Simulation summary

tetragonal Al2ZrGe in I4/mmm by r2SCAN → bulk modulus B 114 GPa
wurtzite-derived Mg2SbN3 in Cmc21 by r²SCAN+rVV10 → volume per atom 13.4 Å³ per atom
monoclinic CdCu2SiTeS3 in Cm by r2SCAN → shear modulus μ 28 GPa, modulus of elasticity 74 GPa
triclinic Zn8Ag16SbSi7O32 in P1 by r²SCANh → volume per atom 13.2 Å³ per atom
tetragonal Cd2HgTe2Se in I-4m2 by r²SCAN+rVV10 → calculated density 6.47 g/cc, energy above the convex hull of competing phases 15 meV per atom, E_coh 2.30 eV/atom
rhombohedral Ta4TiS10 in R3m by r²SCAN+rVV10 → calculated density 6.17 g/cc, energy above the convex hull of competing phases 36 meV per atom, E_coh 5.84 eV/atom, electronic DOS g(E_F) 0.55 per eV per atom
orthorhombic NiVTa in Amm2, (120) surface plane, no spin by r2SCAN → surface energy γ 2.94 J/m2
monoclinic Fe9Ca4O17 in C2 by HSE06 → volume per atom 11.7 Å³ per atom
RbNdSe2 in R-3m by HSE06 (remark: 4f levels left out) → calculated energy gap 2.65 eV
hexagonal V2TaC in P63/mmc by r2SCAN → volume per atom 12.7 Å³ per atom
hexagonal Zr2Se in P63/mmc, (10-12) surface plane by r²SCAN+rVV10 → surface energy γ 1.76 J/m2
tetragonal LaSeF, (001) surface plane by r2SCAN → ionisation energy 6.41 eV
orthorhombic ZrLa2O5 in Pnma by r2SCAN → calculated density 5.95 g/cc, energy above the convex hull of competing phases 20 meV per atom, E_coh 7.21 eV/atom
tetragonal Mn2Si in I4/mmm by r2SCAN → Wulff shape elongation 1.07, flatness of the Wulff polyhedron 1, mean specific surface energy of the Wulff polyhedron 1.535 J/m2, ΔE_f (5 nm particle) -0.056 eV/atom, particle sphericity from the Wulff construction 0.92
orthorhombic IrNbGe in Pnma by LDA → shear modulus μ 106 GPa, modulus of elasticity 279 GPa
orthorhombic GaSm3O6 in Cmc21 by r2SCAN → calculated density 7.16 g/cc, energy above the convex hull of competing phases -17 meV per atom
tetragonal PtNi2 in I41/amd by r2SCAN → calculated density 14.04 g/cc, energy above the convex hull of competing phases 5 meV per atom, E_coh 5.09 eV/atom, electronic DOS g(E_F) 1.20 per eV per atom
orthorhombic Zn2PN3 in Cmc21 by HSE06+D3 → calculated E_g (direct) 5.15 eV, calculated density 5.52 g/cc, energy above the convex hull of competing phases -203 meV per atom
hexagonal GaV4GeC2 in P-6m2, (10-10) surface plane, slab: large by r2SCAN → H adsorption energy (r2SCAN) -0.39 eV, N adsorption energy (r2SCAN) -1.11 eV, r²SCAN adsorption energy difference ΔE_H* − ΔE_N* 0.72 eV
monoclinic V3Ca7N9 in P21/m, substitutional titanium on the vanadium site by the study of a defect in HSE06 (with r²SCAN's lattice and size correction) → acceptor transition level of the defect above the valence band maximum (HSE06) 0.54 eV, distance of the deepest charge transition level from the closer band edge, calculated with HSE06 0.54 eV
orthorhombic ordered Cd0.2Zn0.8Te0.8Se0.2 in Imm2, substitutional rhodium on the cadmium site by the study of a defect in HSE06 (with r²SCAN+rVV10's lattice and size correction) → acceptor transition level of the defect above the valence band maximum (HSE06) 1.20 eV, distance of the deepest charge transition level from the closer band edge, calculated with HSE06 0.84 eV
rhombohedral SiB6 in R-3m by r2SCAN → formation enthalpy 0.05 eV/atom [measured: SiB6 (phase not stated): formation enthalpy -122 kJ/mol]
Li24Mn3GeCl32 in I4/mmm by r²SCAN+U → calculated density 2.33 g/cc, energy above the convex hull of competing phases 11 meV per atom
cubic GaNbCo2 in Fm-3m by r²SCAN+rVV10 → maximum local magnetic moment 1.17 μB, saturation magnetisation μ_0M_s 0.45 T, absolute spin polarisation at the Fermi level 100 %, E(lowest non-FM order) − E(FM) 125 meV per magnetic atom [measured: saturation moment per atom 0.4475 μB (10 K, magnetization)]